Computed values

PBEsol0 gives a neutral selenium monovacancy in CdZn2S2Se (space group P6_3mc) (48 atoms per supercell) a calculated largest energy gap near the Fermi level of 2.616 eV and a calculated energy of the lowest unoccupied state relative to the highest occupied state of 2.616 eV.

r2SCAN meta-GGA gives neutral antisite arsenic on the antimony sublattice (site 1 of 4) in ordered AlAs0.375Sb0.625 (space group Pm) (64-atom simulation cell, with respect to the elemental phases) a formation energy E_f of -0.69 eV.

HSE06 hybrid DFT gives the (010) surface of Cd3Zn2SeTe4 (space group Imm2) (8.8 Å film) a calculated minimum direct band gap of 2.065 eV.

HSE06 hybrid DFT predicts that a neutral tantalum monovacancy in TiTaB3 (space group Cmcm) (50 atoms per supercell) has an electronic DOS in a window of about ±0.4 eV centered on the Fermi energy of 0.172 states/eV per atom.

r2SCAN meta-GGA predicts that a (010)-oriented surface of Ca3Ga4Al2 (space group C2/m) (slab thickness = 8.8 Å) has an avg. NN distance rNN of 2.756 angstrom, a geometric slab thickness excluding atomic radii of 6.902 angstrom and a shortest nearest-neighbor distance of 2.505 angstrom.

HISS predicts that Pb3S2Se (space group P4/mmm) has a calculated largest energy gap near the Fermi level of 0.892 eV and a calculated energy of the lowest unoccupied state relative to the highest occupied state of 0.892 eV.

r2SCAN meta-GGA predicts that BaIn2S2Se2 (space group Cccm) has a calculated largest energy gap near the Fermi level of 2.526 eV and a calculated energy of the lowest unoccupied state relative to the highest occupied state of 2.526 eV.

HSE06 hybrid DFT gives a (0001)-oriented slab of Hf2Se (dihafnium selenide) (approx. thickness 12 Å, Sn instead of the outermost Hf) an electronic DOS in a window of about ±0.2 eV centered on the Fermi energy of 0.283 states/eV per atom.

DFT (PBEsol) gives a neutral fluorine monovacancy in HgGeF6 (space group R-3) (32-atom simulation cell, with respect to the elemental phases) a formation energy E_f of 3.61 eV.

TM predicts that a neutral Hf-on-Rh antisite (8-fold site) in Hf3Rh4In (space group R-3m) (32-atom cell) has an electronic DOS in a window of about ±0.4 eV centered on the Fermi energy of 0.732 states/eV per atom.

MS0 predicts that CrCo7 (space group Fm-3m) has an electronic DOS in a window of about ±0.4 eV centered on the Fermi energy of 0.606 states/eV per atom, a spin polarisation in the vicinity of the Fermi level of 53.13 % and a highest spin moment of any atom of 2.244 μB.

DFT-LDA predicts that rock-salt tin selenide has a calculated bandgap energy of 0.00 eV. Measurements on SnSe (orthorhombic alpha-SnSe, Pnma) find a band gap of 0.96 eV (single crystal, 300 K).

DFT (PBEsol) predicts that an aluminum-on-zinc substitution in Ti2ZnN MAX phase (1 out of 8) has a ΔE_sub of -0.63 eV.

r²SCAN+D3(BJ) gives a neutral Cu vacancy (site 2 of 3) in InCu3Ga4O8 (space group Pmm2) (32-atom cell) a calculated largest energy gap near the Fermi level of 0.524 eV and a calculated energy of the lowest unoccupied state relative to the highest occupied state of 0.000 eV.

r2SCAN meta-GGA predicts that La2Fe4AsPN2 (space group Amm2) has a bulk modulus B0 of 111 GPa.

r²SCAN+SOC predicts that the (001) surface of rock-salt ThC (space group Fm-3m) (5.3 Å film) has an electronic DOS in a window of about ±0.2 eV centered on the Fermi energy of 0.251 states/eV per atom.

r2SCAN meta-GGA gives Ca substituting for Sr in BaSrRhGe (space group R3m) (1 in 7) a ΔE_sub of -0.01 eV.

GAM predicts that a copper-on-silver substitution (12-fold site) in YAg8Al4 (space group C2/m) (1 out of 16) (remark: doubtful: it includes the strain energy of another functional's geometry) has a ΔE_sub of -0.20 eV.

MACE-MPA-0 (machine-learned potential) predicts that an aluminum-on-cadmium substitution in Pb2CdSnSe4 (space group P2/m) (1 out of 4) has a ΔE_sub of -0.11 eV.

r²SCAN+SOC gives SrRhZnIn (space group R3m) an electronic DOS in a window of about ±0.4 eV centered on the Fermi energy of 0.514 states/eV per atom.

HSE06 hybrid DFT gives a bismuth-on-silicon substitution (5-fold site) in GdCoSi3 (space group I4mm) (1 out of 15) (remark: doubtful: it includes the strain energy of another functional's geometry) a ΔE_sub of 2.13 eV.

r2SCAN meta-GGA gives Li substituting for Na in NaNiSO4F (space group C2/c) (1 in 4) (remark: not the ground state) a cell spin magnetic moment of 8 μB and a highest spin moment of any atom of 1.731 μB.

r2SCAN meta-GGA gives Mg2RuIrZn2 (space group Pm) a calculated bandgap energy of 0.00 eV.

HISS+SOC predicts that Ag6Mo2O7F3Cl (space group P3m1) has a calculated largest energy gap near the Fermi level of 3.832 eV and a calculated energy of the lowest unoccupied state relative to the highest occupied state of 3.832 eV.

LAK gives cubic pyrochlore scandium pyrogermanate an optical absorption threshold at 10 per micron of 5.393 eV, a R at 589 nm of 12.13 %, a n at 589 nm of 2.069, an imaginary refractive index (589 nm) of 0.000, a n at 193 nm of 2.487 and an imaginary refractive index (193 nm) of 1.184. In the lab, Sc2Ge2O7 (C2/m) shows a refractive index of 1.847.

r2SCAN meta-GGA predicts that a (100)-oriented surface of TiIrCoGe (space group I-4m2) (slab thickness = 9.6 Å) has a WF of 4.18 eV.

HSE06 hybrid DFT gives neutral antisite aluminum on the gallium sublattice (site 2 of 3) in Cu4Ga3AlO8 (space group P2/m) (32-atom simulation cell, with respect to the elemental phases) (remark: doubtful: it includes the strain energy of another functional's geometry) a formation energy E_f of -3.03 eV.

r2SCAN meta-GGA gives a (11-20)-oriented surface of GaAl3AsSb3 (space group P3m1) (slab thickness = 6.4 Å) an electron affinity χ of 4.47 eV.

HSE12s predicts that a (010)-oriented surface of wurtzite-derived beryllium silicon nitride (slab thickness = 5.7 Å) has a calculated minimum direct band gap of 5.552 eV.

r2SCAN meta-GGA gives a (110)-oriented surface of KAg3Te2 (space group C2/m) (slab thickness = 8.6 Å) a surface energy σ of 0.28 J m⁻².

N12 predicts that the (010) surface of Y3Ru2Ge4 (space group C2/m) (6.4 Å film) has an electronic DOS in a window of about ±0.2 eV centered on the Fermi energy of 0.756 states/eV per atom.

DFT (PBEsol) predicts that a neutral aluminum monovacancy in Sc4AgCu2Al (space group R-3m) (32 atoms per supercell) has an electronic DOS in a window of about ±0.4 eV centered on the Fermi energy of 0.916 states/eV per atom.